Simulation summary

Heusler GaMnRu2 (Fm-3m, No. 225) was studied in MACE-MPA-0 (a learned potential that was trained on PBE), at its own relaxed structure and not DFT's, where its volume equals 13.7 A^3/atom. CuNb2Se12Tl3 (P2_1/c, No. 14) was studied in r²SCAN, corrected for spin-orbit coupling, where its calculated band gap equals 1.19 eV. BaCu2GeS4 (P3_121, No. 152) was studied in revPBE+D3, where its formation energy equals -0.82 eV/atom. FeNbSb (F-43m, No. 216) was studied in PBE+D3, where its lattice constant a equals 5.896 angstrom. Experiment gives it a = 5.956 Å (300 K, powder XRD). Within DD-r²SCANH, forsterite (Mg2O4Si) (Pnma, No. 62) (on the r2SCAN structure) is found to have a calculated direct band gap of 8.98 eV. When it is measured, the band gap is 8.4 eV (forsterite, single crystal). Within vdW-DF2, NaCl-type BrRb is found to have a G (polycrystalline average) of 7.12 GPa, an isotropic modulus of elasticity E of 18.3 GPa, an isotropic transverse contraction ratio of 0.288, a C11 of 36.1 GPa, a C12 of 3.5 GPa and a C13 of 3.5 GPa. In the lab, BrRb (Fm-3m) shows a shear modulus of 6.46 GPa, a Young's modulus of 16.71 GPa (NaCl structure, polycrystal, 298 K, Voigt-Reuss-Hill average of single-crystal constants, from single-crystal elastic constants), a Poisson's ratio of 0.267 (298.15 K), a C11 of 30.98 GPa (fcc, single crystal, 300 K, isothermal, converted from adiabatic, ultrasonic) and a C12 of 5 GPa (295 K). Within r²SCAN+rVV10, corrected for spin-orbit coupling, cubic Br6Rb2Te is found to have a calculated band gap of 1.93 eV. Measurements on Br6Rb2Te (Fm-3m) find an optical gap of 2.07 eV (powder, UV-visible absorption edge). Within HISS, normal spinel Al2MgO4 (on the r2SCAN structure) is found to have a calculated direct band gap of 8.38 eV. 6H-perovskite Ba3MgO9Sb2 (on the r2SCAN+rVV10 structure) was studied in DFT-r2SCAN (remark: of the electrons alone, at long wavelengths), where its refr. index equals 1.92 and its birefringence equals 0.0279. AuI3Rb (C2/m, No. 12) was studied in rVV10, where its calculated band gap equals 0.45 eV. In the lab, it shows a band gap of 1.11 eV (distorted double perovskite, monoclinic, powder absorption spectroscopy). Within DFT-PBEsol, AgI2O8V (Pccn, No. 56) is found to have a calculated band gap of 0.98 eV. INa (Fm-3m, No. 225) was studied in RPBE, where its compressional wave velocity v_p equals 2.57 km/s, its shear wave velocity equals 1.46 km/s and its θ_D equals 144 K. In the lab, it shows a longitudinal speed of sound of 2.72 km/s (298 K), a transverse speed of sound of 1.518 km/s (NaCl structure, polycrystal, derived from elastic constants and density, VRH average) and a Debye temperature of 163 K (from elastic constants).